Measurements on TiRu2Ge (Fm-3m) find a = 6.034 Å (polycrystal, 300 K, powder X-ray diffraction). With revPBE, we obtain for Heusler alloy TiRu2Ge a length of lattice vector a of 6.106 Å.
Experiment gives CoCO3 (R-3c) a bulk modulus of 125 GPa (calcite structure, powder, 300 K, high-pressure energy-dispersive XRD). Calculations on cobalt(II) carbonate (R-3c) with HSEsol, Reuss's bound, as under hydrostatic pressure yield an incompressibility of 136 GPa.
When CdCu2SiS4 (Pmn21) is measured, the band gap is 2.52 eV (powder, UV/Vis/NIR diffuse reflectance). Calculations on wurtz-stannite CdCu2SiS4 (single point on the r2SCAN geometry) with DD-r2SCANH with spin-orbit coupling yield a computed bandgap of 2.5 eV.
In experiments on Ir2Sc (Fd-3m), the volume is 16.53 Å³/atom (diffraction). Calculations on C15 Ir2Sc (Fd-3m) with r2SCAN+D3 yield an average volume per atom of 16 Å3/atom.
As measured, BeH2 (phase not stated) has a formation enthalpy of -19.05 kJ/mol (298 K). Calculations on alpha-beryllium hydride with AM05 yield a formation enthalpy of 0.0 eV atom⁻¹.
Measurements on CoAs3 (Im-3) find a volume of 17.20 Å³/atom (diffraction). Calculations on skutterudite CoAs3 (Im-3) with r2SCAN0 yield an average volume per atom of 17 Å3/atom.
Experiment gives Fe4N (Pm-3m) an ordered moment of 2.98 μB (E2_1 cubic, for Fe, 1a site). With OFR2, we obtain for γ′-tetrairon nitride (Pm-3m) a site-resolved spin magnetic moment of Fe of 3.03 μB.
With LAK, we obtain for AlNiY (P-62m) an average volume per atom of 19 Å3/atom.
Calculations on Zn2MoO7Te (P2_1) (single point on the r2SCAN geometry) with r2SCAN0 yield a computed smallest direct gap of 5.80 eV.
In the lab, BeI2 (phase not stated) shows a formation enthalpy of -192.46 kJ/mol. Calculations on BeI2 (I41/acd) with r2SCAN0 yield a formation enthalpy of -0.7 eV atom⁻¹.
In the lab, SnGa4Se7 (Pc) shows a band gap of 2.55 eV. With G0W0@r2SCAN, we obtain for SnGa4Se7 (Pc) (geometry: r2SCAN-rVV10) a computed smallest direct gap of 3.07 eV.
In the lab, GaS (P63/mmc) shows a bulk modulus of 37 GPa. Calculations on beta-gallium(II) sulfide with HSEsol, Reuss's bound, as under hydrostatic pressure yield an incompressibility of 10 GPa.
As measured, Zr2SnC (P63/mmc) has a = 3.358, c = 14.57 Å (211 MAX phase). Calculations on zirconium tin carbide MAX phase with vdW-DF2 yield a length of lattice vector a of 3.465 Å and a unit-cell edge length c of 14.874 Å.
When Be4B (P4/nmm) is measured, the formation enthalpy is -18.8 kcal/mol (298 K). Calculations on tetraberyllium boride (P4/nmm) with PBEsol yield a formation enthalpy of 0.0 eV atom⁻¹.
Experimentally, NdScO3 (Pnma) has a band gap of 5.52 eV (film, ellipsometry). With MS2, we obtain for orthorhombic perovskite neodymium scandate (remark: 4f levels left out) a computed bandgap of 4.9 eV.
In experiments on Nb2K4S11 (Pca21), the volume is 25.87 Å³/atom (293 K, diffraction). With optB86b-vdW, we obtain for Nb2K4S11 (Pca2_1) an average volume per atom of 25 Å3/atom.